## RbLiZnSe2 [I-4m2]
DFT (r2SCAN) results
E_form: -1.27 eV atom⁻¹

## Fe4HfSi3 [P4/mmm], -3% biaxial strain in the (001) plane, other dimensions held
WC+SOC results
remark: doubtful: the average over energy may be far from the value at the Fermi level itself, and can even change the other way
average DOS within approximately ±0.2 eV of the Fermi level: 0.295 states/eV per atom

## Mn3HgTe4 [P1]
r²SCAN+rVV10 results
remark: doubtful: it includes the strain energy of another functional's geometry
E_form: -0.46 eV atom⁻¹

## CaLuLiS3 [C2/m]
PET-MAD-S 1.6 (machine-learned potential) results
volume: 20.5 Å^3/atom

## CsLiHgF6 [P312]
r²SCAN+D3(BJ)-ATM results
average DOS within approximately ±0.2 eV of the Fermi level: 1.088 states/eV per atom

## 4H-ZnS [P63mc], +1.2% uniaxial strain along [11-20]
AM05 results
volume: 19.5 Å^3/atom
measured: unstrained ZnS (4-layer polytype, P63mc): volume = 19.81 Å³/atom (diffraction)

## SiGe [C2/c]
DFT (r2SCAN) results
volume: 21.4 Å^3/atom

## Sc3SiO [P4/mbm]
DFT-PBEsol results
volume: 15.6 Å^3/atom

## magnesium silicon nitride [P3m1]
rMS-RPBEl results
volume: 11.1 Å^3/atom

## Mg2Zn3Se4Te [Imm2], at 8 GPa
hybrid DFT (HSE06) results
calculated smallest direct gap: 2.728 eV

## CaMnF6 [R-3], +0.5% biaxial strain in the (0001) plane
hybrid DFT (HSE06) results
calculated energy gap: 5.63 eV

## BaSeWO6 [P3]
HSE06+BSE results
binding energy of the lowest zero-momentum exciton: 1.573 eV
lowest bright exciton energy: 3.665 eV
refractive index at 589 nm including excitonic effects: 2.115

## CoPtNi2 [P4/mmm]
SCAN results
net magnetization: 1.01 μ_B/atom

## B2AsN [P-4m2]
hybrid DFT (HSE06) results
energy relative to the composition-weighted average of BN and BAs in their F-43m forms: 774.9 meV atom⁻¹

## Ba4Ga4AlSi3 [I-42m]
DFT (r2SCAN) results
volume: 27.8 Å^3/atom

## MgZn3Se2Te2 [P3m1], -3.6% biaxial strain in the (0001) plane
DFT (r2SCAN) results
lowest zone-center optical phonon frequency (negative if imaginary): 29.15 cm-1

## Sr2TlInCl6 [R3]
DFT (r2SCAN) results
mass per unit volume: 3.471 g/cm3
average nearest-neighbour interatomic distance: 2.936 Å
lattice parameter a: 7.802 Å
unit-cell parameter c: 19.25 Å
average distance from Cl to its 4 nearest neighbors: 3.060 Å

## Li2Al [C2/m]
r²SCAN+SOC results
calculated energy gap: 0.00 eV

## CaIn3 [Pm-3m]
HSEsol results
K0: 44 GPa

## Ba2HfSe4 [I4/mmm]
WC results
E_form: -1.75 eV atom⁻¹

## LaYTa2O8 [C2]
DFT (r2SCAN) results
hole effective mass mh* harmonically averaged over directions: 1.960 m_e

## SrSn3O4 [P-62c]
DFT-PBEsol results
volume: 17.6 Å^3/atom

## Fe7Ga [I4/mmm], +3% biaxial strain in the (110) plane, other dimensions held
DFT-PBEsol results
remark: without LO-TO splitting
highest phonon wavenumber at q = 0 (without LO–TO splitting): 278 cm-1

## Ca2PdIn [P4/mmm]
hybrid DFT (HSE06) results
remark: doubtful: it includes the strain energy of another functional's geometry
E_form: -0.59 eV atom⁻¹

## CdBe4S2Se3 [Imm2], +1.5% uniaxial strain along [010]
DFT (r2SCAN) results
static relative permittivity: 8.7

## SrAuF5 [P-1]
rVV10 results
remark: doubtful: it includes the strain energy of another functional's geometry
E_form: -2.37 eV atom⁻¹

## RbLuRuH6 [F-43m]
HSEsol+SOC results
calculated smallest direct gap: 3.449 eV

## GeSi5N8 [F-43m], +1.6% uniaxial strain along [111], other dimensions held
hybrid DFT (HSE06) results
calculated smallest direct gap: 4.755 eV
strain energy per atom: 5.064 meV atom⁻¹
uniaxial normal stress (compression negative): 11.88 GPa

## HfSeH2 [I4mm]
TASK results
me*: 0.48 m_e

## TaNi4 [I4/m]
rev-vdW-DF2 results
volume: 11.9 Å^3/atom

## Y3LuCo4 [Cm], at 2.5 GPa
DFT (r2SCAN) results
lattice parameter a: 8.076 Å
lattice parameter b: 7.605 Å
unit-cell parameter c: 5.365 Å
mass per unit volume: 7.367 g/cm3
average nearest-neighbour interatomic distance: 2.512 Å
shortest Co–neighbor distance in the first coordination shell: 2.189 Å

## NbV2 [Fd-3m]
hybrid DFT (HSE06) results
volume: 14.8 Å^3/atom